Simulation summary

Ru₂Si [#189]
functional: DFT-PBEsol
mean atomic volume: 12.9 Å^3/atom

B₃N₂P [#42], at 1 GPa
functional: GFN1-xTB (tight binding)
theoretical bandgap: 0.36 eV

ordered Ti₀.₈Zr₀.₂Fe [#123]
functional: MS-PBEl
N(E) within ~0.2 eV of EF: 0.218 states/eV per atom

Ga₃InP₂Sb₂ [#35], -1.5% uniaxial strain along [100]
functional: DFT-PBEsol
E_strain: 1.801 meV/atom
stress along the uniaxial loading direction (positive for tension): -1.431 GPa

Cd2HgZnSe4 [Amm2]
functional: DFT-HSE06
mean atomic volume: 27.6 Å^3/atom

Sn₄CoRuCa₂ [#38], +1.5% biaxial strain in the (001) plane
functional: HISS+SOC
theoretical bandgap: 0.00 eV

Ni₃Pt₂Mo₃Mn₂ [#123], on the lattice of Mn2Fe3Pt2Ni3
functional: AM05
N(E) within ~0.2 eV of EF: 1.017 states/eV per atom
electron spin polarization in an energy window around EF: -8.47 %
maximum atom-resolved spin moment: 2.785 μ_B

N-Nb2O5 [C2/m], +2% biaxial strain in the (001) plane
functional: HISS
theoretical direct band gap: 4.169 eV
harmonic mean of the directional hole effective masses: 8.703 m0
E_strain: 15.16 meV/atom
mean in-plane normal stress in the tension-positive convention: 8.401 GPa
experiment: unstrained Nb2O5 (orthorhombic, Pbam): band gap 3.5 eV

Ga2Si2O7 [C2/m]
functional: PET-OMat-S (machine-learned potential)
mean atomic volume: 10.8 Å^3/atom

InNi₂PdSb [#156]
functional: LAK
remark: doubtful: it includes the strain energy of another functional's geometry
ΔHf: -0.15 eV atom⁻¹

Ni₄Mn [#87]
functional: HSE12
total magnetic moment per atom: 1.38 Bohr magnetons per atom
experiment: Ni0.8Mn0.2 (alloy): saturation moment per atom 0.43 μB (96 K, at elevated temperature, not extrapolated to 0 K, magnetization)

Hf₂BaSrO₆ [#123]
functional: MS2
ΔHf: -3.56 eV atom⁻¹

SnV₂HfS₈ [#10], spins ferromagnetic
functional: r²SCAN+D3(BJ)
length of lattice vector a: 6.119 Å
b-axis length: 3.467 Å
unit cell dimension c: 11.41 Å
density: 4.497 g/cm3
mean nearest-neighbor separation: 2.427 Å
lattice parameter β (conventional cell): 90.14 °

ScRu2 [Fd-3m]
functional: DFT-r2SCAN
theoretical bandgap: 0.00 eV
experiment: ScRu2 (C14, P63/mmc): band gap 0 eV (a metal, no gap)

RhFe₂Cr [#119]
functional: DFT-PBEsol
remark: doubtful
length of lattice vector a: 3.606 Å
unit cell dimension c: 7.315 Å
density: 9.306 g/cm3
mean nearest-neighbor separation: 2.550 Å

ordered PtSi₀.₂₅Ge₀.₇₅ [#25]
functional: PET-MAD-S 1.6 (machine-learned potential)
remark: without LO-TO splitting
highest optical phonon frequency at Γ: 372 cm-1

Al₃Cu₂CoNbScLi [#6]
functional: BEEF-vdW
mean atomic volume: 15.4 Å^3/atom

Al₄Cu₂Fe [#139]
functional: EAM (force field)
frequency of the lowest Γ-point optical mode (negative values denote imaginary frequencies): 58.51 cm-1

Zn₂TlKP₂ [#164]
functional: DFT-r2SCAN
ΔHf: -0.37 eV atom⁻¹

Pt₆CoW [#69], on the lattice of WCoNi6
functional: HISS
theoretical bandgap: 0.00 eV

CuNiPdY₃Si₃ [#174], +2.4% biaxial strain in the (0001) plane
functional: DFT-HSE06
theoretical bandgap: 0.00 eV

OsBa₂P₂ [#139], at 4 GPa
functional: rSCAN
remark: doubtful: differences from other cells or methods may come from unequal k-meshes, smearings or other settings
N(E) within ~0.2 eV of EF: 0.430 states/eV per atom

In₂CS [#122]
functional: PBEsol+D3
theoretical direct band gap: 0.795 eV

purple plague (AuAl₂), -1% uniaxial strain along [110]
functional: TM
mean atomic volume: 17.8 Å^3/atom
experiment: unstrained AuAl2 (Fm-3m): volume 18.00 Å³/atom (diffraction)

Sn₄RhIr [#123]
functional: PET-OMat-S (machine-learned potential)
mean atomic volume: 22.1 Å^3/atom

epsilon-tantalum mononitride [#189]
functional: SCAN
theoretical bandgap: 0.00 eV
experiment: band gap 0 eV (ε, hexagonal, a metal, no gap)

ordered TiS₀.₅Se₁.₅, isolated sheet
functional: DFT-PBEsol
ΔHf: -1.17 eV atom⁻¹

CdPbSe₂ [#123]
functional: DFT-r2SCAN
density: 8.162 g/cm3
mean nearest-neighbor separation: 3.146 Å
length of lattice vector a: 3.675 Å
unit cell dimension c: 14.39 Å
average Cd-site bond length (10 nearest neighbors): 3.180 Å

Pb₂TiCaO₆ [#216]
functional: HSEsol+SOC
theoretical bandgap: 3.50 eV

Li3Hg2In3Se8 [P-4]
functional: DFT-PBEsol
harmonic mean of the directional hole effective masses: 0.335 m0
Hill shear modulus: 13.18 GPa
Hill Young's modulus EH: 35.32 GPa
C11: 45.63 GPa
C12: 30.41 GPa

Ta3Nb2Ni [Cmmm]
functional: DFT-r2SCAN
N(E) within ~0.2 eV of EF: 0.895 states/eV per atom

RuAlTa [#51]
functional: DFT-HSE06
theoretical bandgap: 0.00 eV